{"formula": "CoNiSi₄", "sg": "Imma", "xc": "r2SCAN", "electronic density of states near the Fermi level (within about 0.4 eV) [states/eV per atom]": 0.166, "energy difference ΔE with respect to the R3̄m ordered configuration [meV atom⁻¹]": -1.843}
{"formula": "NiFe", "sg": "P4/nmm", "case": "ε_biax = -2% in the (110) plane", "xc": "PBE", "mean atomic volume [Å3/atom]": 11, "experimental value": "unstrained NiFe (P4/mmm): volume = 11.49 Å³/atom (diffraction)"}